Calculated properties

Within r²SCAN, Na2MoSe4 (I-42m) is found to have an E_form of -0.79 eV/atom.
BaSmCo2O5 (Pmmm) was studied in r²SCAN, where its E_form equals -2.32 eV/atom.
Within rev-vdW-DF2, CaCuI (P-3m1) is found to have an E_form of -0.84 eV/atom.
Within r²SCAN, CeNH (P4/nmm) is found to have an E_form of -1.17 eV/atom.
LiAuPo (P63/mmc) was studied in r2SCAN+rVV10, where its E_form equals -0.29 eV/atom.
In experiments on ZrTiO4 (orthorhombic alpha-PbO2 type, disordered, Pbcn), the formation enthalpy is -2015 kJ/mol, or -3.481 eV/atom (powder, 298 K, oxide-melt solution calorimetry with tabulated oxide enthalpies). Within r²SCAN, ordered Zr0.5Ti0.5O2 (Cmm2) is found to have an E_form of -3.46 eV/atom.
K2SrSb2O7 (C2/c) was studied in r²SCAN, where its E_form equals -1.91 eV/atom.
Within r²SCAN, Cs3AgO (Pm-3m) is found to have an E_form of -0.60 eV/atom.
Within PBE0, KBr2Cl (P2/m) is found to have an E_form of -1.05 eV/atom.
BaMgSnS4 (I222) was studied in r2SCAN+rVV10, where its E_form equals -1.41 eV/atom.
Y2Ru3Si5 (Ibam) was studied in r²SCAN, where its E_form equals -0.89 eV/atom.
Within r²SCAN, TiCd (P4/nmm) is found to have an E_form of -0.07 eV/atom.
CeCoSi3 (I4mm) was studied in r²SCAN, where its E_form equals -0.65 eV/atom.
Within r²SCAN, Ti4O5 (I4/m) is found to have an E_form of -2.95 eV/atom.
Within r2SCAN+rVV10, Cs3Ca2I7 (I4/mmm) is found to have an E_form of -1.82 eV/atom.
Within r2SCAN+rVV10, Sc2RhO2 (I4/mmm) is found to have an E_form of -2.39 eV/atom.